Calculated properties

1. orthorhombic Na5TlO4 (Pmmn): DFT (r2SCAN) first-step weight loss due to O2 release 4.2 %
2. tetragonal CsAgCoF6 (P4_1): DFT (r2SCAN) highest magnetic moment on any atom 2.98 μ_B, net magnetization 0.00 T, energy gain of the FM state over the most stable alternative spin configuration -32 meV per magnetic atom
3. orthorhombic Mn2(SO3)(OH)2 (Pnma): r2SCAN+U calculated energy gap 4.0 eV
4. cubic RbBaAlF6 (F-43m): hybrid DFT (HSE06) total magnetic moment per atom 0.0 Bohr magnetons per atom
5. rhombohedral NiCr3O6 (R3): r2SCAN+rVV10 formation energy from the elements -2.1 eV/atom
6. Wells' salt (CsAuCl3): DFT (PBE) atomic volume 33 A^3/atom; vs lab value: volume = 30.49 Å³/atom (diffraction)
7. cubic Co2TaAl (Fm-3m), compare: mixture: DFT (PBEsol) V_0 (PBEsol) 12.76 A^3/atom, formation energy calculated with the PBEsol functional -0.476 eV/atom, maximum atomic moment m_max at the PBEsol level 0.99 μ_B
8. triclinic BaMn2SbO6 (P1): hybrid DFT (HSE06) calculated energy gap 2.0 eV
9. antifluorite silver telluride: r2SCAN+rVV10 formation energy from the elements 0.0 eV/atom; vs lab value: Ag2Te (P21/c): formation enthalpy = -37.3 kJ/mol
10. CoFe4Al3O12 (R3): r2SCAN+U total magnetic moment per atom 0.0 Bohr magnetons per atom
11. orthorhombic TiVO4 (P2_12_12_1): r2SCAN+U atomic volume 9 A^3/atom
12. rhombohedral Mn2TiMoO6 (R3): r2SCAN+U (remark: the magnetic order is undecided) total magnetic moment per atom 0.0 Bohr magnetons per atom
13. KSeH (P21/m): DFT (r2SCAN) high-frequency dielectric constant ε_∞ (r2SCAN) 3.03
14. rhombohedral KNiAsO4 (R-3): r2SCAN+rVV10 B_0 74 GPa
15. monoclinic ScVO4 (scandium vanadate) (P2/c): DFT (r2SCAN) formation energy from the elements -3.1 eV/atom
16. cubic Y4FeGa12 (Im-3m): DFT (r2SCAN) calculated energy gap 0.0 eV
17. orthorhombic RbTaO3 (rubidium tantalate) (Amm2): r2SCANh total magnetic moment per atom 0.0 Bohr magnetons per atom
18. triclinic Cs10Cu9Cl20 (P-1): DFT (r2SCAN) formation energy from the elements -1.5 eV/atom
19. KBa2GdTe4 (I4/mmm): r2SCAN+rVV10 formation energy from the elements -1.8 eV/atom
20. Ca4Ru2P (C2): DFT (r2SCAN) crystallographic density D_x 3.60 g/cm^3, E_compound − E_competing phases 298 meV/atom, atomization energy per atom 3.66 eV/atom, density of states at the Fermi energy 0.35 per eV per atom
21. rhombohedral NiTiF6 (R-3): r2SCAN+U+rVV10 total magnetic moment per atom 0.0 Bohr magnetons per atom
22. tetragonal CeRuPb (P4/nmm): hybrid DFT (HSE06) calculated energy gap 0.0 eV
23. rhombohedral ZnBe5N4 (R3m): DFT (r2SCAN) total magnetic moment per atom 0.0 Bohr magnetons per atom
24. hexagonal Ni2Ta9S6 (P-62m): r2SCAN+rVV10 formation energy from the elements -0.8 eV/atom